DFT results

r2SCAN+SOC run on CsZn4P3 in P4/mmm finished: calculated widest gap in the density of states around E_F = 0.373 eV, calculated E_gap (HOMO-LUMO) = 0.373 eV
HISS run on antimony triselenide (Sb2Se3), substitutional tellurium impurity at the selenium site (site 1 of 2) in a sheet, on 1 of 18 sublattice sites finished: calculated widest gap in the density of states around E_F = 1.879 eV, calculated E_gap (HOMO-LUMO) = 1.879 eV
HSE06+D3(BJ) run on HfZrS2Se2 in P3m1 finished: calculated widest gap in the density of states around E_F = 1.312 eV, calculated E_gap (HOMO-LUMO) = 1.312 eV
DD-r2SCANH run on Sn2HfSiO6 in R3, neutral Sn interstitial, 40-atom cell finished: calculated widest gap in the density of states around E_F = 1.305 eV, calculated E_gap (HOMO-LUMO) = 1.271 eV, maximum atom-resolved spin moment = 0.231 μ_B
DD-RSH-CAM run on Ga6Al2P7Sb in P1 finished: calculated widest gap in the density of states around E_F = 1.448 eV, calculated E_gap (HOMO-LUMO) = 1.448 eV
DD-PBE0 run on LiO in P42/mnm, Mg substituting for Li, 1 in 16 finished: calculated widest gap in the density of states around E_F = 5.275 eV, calculated E_gap (HOMO-LUMO) = 5.275 eV, M_tot per cell = 1 μ_B, maximum atom-resolved spin moment = 0.481 μ_B; vs observed: undoped LiO (P63/mmc): optical gap 3.0 eV (powder, 295 K, UV/Vis diffuse reflectance)
TPSSh run on K2TlCl3 in Immm finished: calculated widest gap in the density of states around E_F = 4.868 eV, calculated E_gap (HOMO-LUMO) = 4.868 eV
HSE06 run on LiSr2CuO4 in P4/mmm, neutral copper-on-lithium antisite defect, simulation box of 32 atoms finished: calculated widest gap in the density of states around E_F = 0.537 eV